Simulation summary

Zn2MgCd3O6 in P31m, no. 157 by MACE-MPA-0 (machine-learned potential) => second-order elastic constant C44 21.19 GPa, ν (Hill average) 0.375, longitudinal wave velocity of the polycrystalline aggregate 4.974 km/s, polycrystalline transverse sound velocity 2.226 km/s, θ_D from the mean sound velocity 306.2 K
molybdenum (Mo) by r²SCAN => second-order elastic constant C44 105.0 GPa, ν (Hill average) 0.300, longitudinal wave velocity of the polycrystalline aggregate 6.574 km/s, polycrystalline transverse sound velocity 3.513 km/s, θ_D from the mean sound velocity 467.1 K; vs measured: C44 110 GPa (bcc, single crystal, 298 K), Poisson's ratio 0.32, longitudinal speed of sound 6475 m/s, or 6.475 km/s (293 K), transverse speed of sound 3.4 km/s (293 K), Debye temperature 450 K (bcc)
ordered In0.5Ga0.5Sb in P3m1, no. 156 by PET-MAD-S 1.6+D3(BJ) (machine-learned potential) => second-order elastic constant C44 20.24 GPa, ν (Hill average) 0.273, Vickers hardness H_V from an empirical formula 3.724 GPa, longitudinal wave velocity of the polycrystalline aggregate 3.740 km/s, polycrystalline transverse sound velocity 2.089 km/s, θ_D from the mean sound velocity 219.4 K
HgAu2SiTe4 in I-42m, no. 121 by MACE-MPA-0+D3(BJ) (machine-learned potential) => second-order elastic constant C44 11.81 GPa, ν (Hill average) 0.417, longitudinal wave velocity of the polycrystalline aggregate 2.808 km/s, polycrystalline transverse sound velocity 1.061 km/s, θ_D from the mean sound velocity 114.7 K
B1 zinc telluride by GGA-PBE => second-order elastic constant C44 17.21 GPa, ν (Hill average) 0.334, longitudinal wave velocity of the polycrystalline aggregate 3.509 km/s, polycrystalline transverse sound velocity 1.751 km/s, θ_D from the mean sound velocity 203.3 K; vs measured: ZnTe (F-43m): Poisson's ratio 0.31, longitudinal speed of sound 3.8 km/s (298 K), Debye temperature 225 K (from low-temperature elastic constants, on a single crystal)
HgY in Pm-3m, no. 221, lattice parameters set to CaHg values by GGA-PBE => second-order elastic constant C44 28.53 GPa, ν (Hill average) 0.292, longitudinal wave velocity of the polycrystalline aggregate 3.044 km/s, polycrystalline transverse sound velocity 1.649 km/s, θ_D from the mean sound velocity 181.5 K
GaIn2Sb3 in I-4m2, no. 119 by GGA-PBE (remark: doubtful) => second-order elastic constant C44 26.89 GPa, ν (Hill average) 0.277, Vickers hardness H_V from an empirical formula 3.087 GPa, longitudinal wave velocity of the polycrystalline aggregate 3.514 km/s, polycrystalline transverse sound velocity 1.952 km/s, θ_D from the mean sound velocity 199.2 K
CdPb2SeTe2 in P3m1, no. 156, at 3 GPa by GGA-PBE => second-order elastic constant C44 31.27 GPa, ν (Hill average) 0.329, longitudinal wave velocity of the polycrystalline aggregate 3.293 km/s, polycrystalline transverse sound velocity 1.661 km/s, θ_D from the mean sound velocity 178.9 K
Zn2Pt in Fm-3m, no. 225 by GGA-PBEsol => second-order elastic constant C44 27.90 GPa, ν (Hill average) 0.430, longitudinal wave velocity of the polycrystalline aggregate 3.726 km/s, polycrystalline transverse sound velocity 1.307 km/s, θ_D from the mean sound velocity 172.0 K
NbAs in I41md, on the lattice of NbP by r²SCAN => second-order elastic constant C44 98.25 GPa, ν (Hill average) 0.311, longitudinal wave velocity of the polycrystalline aggregate 6.807 km/s, polycrystalline transverse sound velocity 3.565 km/s, θ_D from the mean sound velocity 471.7 K; vs measured: unstrained NbAs (Weyl semimetal phase, I41md): Debye temperature 450 K (single crystal, calorimetric, thermal relaxation calorimetry)
ordered In0.25Ga0.75N in P3m1, no. 156 by GFN1-xTB (tight binding) => second-order elastic constant C44 36.06 GPa, ν (Hill average) 0.293, Vickers hardness H_V from an empirical formula 6.733 GPa, longitudinal wave velocity of the polycrystalline aggregate 5.183 km/s, polycrystalline transverse sound velocity 2.806 km/s, θ_D from the mean sound velocity 387.5 K
copper (Cu) by rev-vdW-DF2 => second-order elastic constant C44 78.84 GPa; vs measured: C44 75.3 GPa (fcc)